{"compound": "kagome FeGe", "system": "uniaxially strained by -3.6% along [11̄00], zero transverse strain", "lab value": "unstrained FeGe (hexagonal, P6/mmm): ordered moment 1.67 μB (for Fe, 4.2 K)", "method": "r²SCAN+rVV10", "mean density of states in a window of roughly ±0.2 eV centred on EF [states/eV per atom]": 0.560, "spin polarization near the Fermi level [%]": -2.12, "largest atomic spin magnetic moment [μB]": 2.263, "strain energy per atom [meV atom⁻¹]": 16.63, "longitudinal stress in uniaxial tension (+) or compression (−) [GPa]": -10.35}
{"compound": "RaNaSF", "space_group": "P4/nmm", "method": "PBEsol", "Debye temperature from elastic constants [K]": 230.9}
{"compound": "BClBrI", "space_group": "P2₁/m", "system": "external pressure of 3 GPa", "method": "HSE06+D3", "unit cell dimension a [Å]": 6.185, "unit-cell edge length b [Å]": 6.411, "unit-cell edge length c [Å]": 6.170, "mass density [g/cm3]": 3.906, "average nearest-neighbor distance ⟨dNN⟩ [Å]": 1.857, "minimum distance from B to its nearest neighbors [Å]": 1.722}
{"compound": "NiZrF6", "space_group": "Fm-3m", "system": "+1.5% biaxial strain in the (001) plane, other dimensions held", "method": "HSE06", "remark": "without LO-TO splitting", "highest-frequency Γ mode without LO–TO splitting [cm^-1]": 643}
{"compound": "InGaAl₂N₄", "space_group": "C2/m", "system": "external pressure of 8 GPa", "method": "PBE0", "mean atomic volume [Å^3/atom]": 9.3}
{"compound": "ordered PbSe₀.₅Te₀.₅", "space_group": "P4/nmm", "system": "(001)-plane biaxial strain: +2.4%", "method": "SOGGA", "mean in-plane stress σ∥ (positive = tensile) [GPa]": 2.957}
{"compound": "ZnMoO4", "space_group": "P2/c", "system": "-1.5% biaxial strain in the (100) plane", "method": "PET-OMat-S (machine-learned potential)", "lowest zone-center optical phonon frequency (negative if imaginary) [cm^-1]": 98.53}
{"compound": "MnPd", "space_group": "Cmmm", "method": "vdW-DF2", "remark": "not the ground state", "net magnetization [μ_B/atom]": 2.07}
{"compound": "Y₂TiInN", "space_group": "P4/mmm", "system": "lattice parameters set to Y₂HfInN values", "method": "HSE06", "mean density of states in a window of roughly ±0.2 eV centred on EF [states/eV per atom]": 0.317, "spin polarization near the Fermi level [%]": 34.77, "largest atomic spin magnetic moment [μB]": 1.105}
{"compound": "TiWCAs", "space_group": "P6₃mc", "method": "r²SCAN-L", "formation energy from the elements [eV/atom]": -0.52}
{"compound": "FeMg2", "space_group": "Cmcm", "method": "r2SCAN", "lowest zone-center optical phonon frequency (negative if imaginary) [cm^-1]": 48.47}
{"compound": "HgSnSe", "space_group": "Cmme", "method": "rVV10", "mean atomic volume [Å^3/atom]": 28.6}
{"compound": "SrZn₂GeP", "space_group": "I4mm", "method": "optB88-vdW", "mean atomic volume [Å^3/atom]": 21.6}
{"compound": "CaMgSi", "space_group": "F4̄3m", "lab value": "CaMgSi (Pnma): band gap 0.26 eV (photoemission)", "method": "PBEsol+D3(BJ)", "calculated minimum direct energy gap [eV]": 1.173}
{"compound": "stannite Cu2ZnGeSe4", "space_group": "I-42m", "lab value": "volume 21.73 Å³/atom (diffraction)", "method": "LDA", "mean atomic volume [Å^3/atom]": 20.7}
{"compound": "YNbO4", "space_group": "Cmc21", "method": "HSE06", "Debye temperature from elastic constants [K]": 516.2}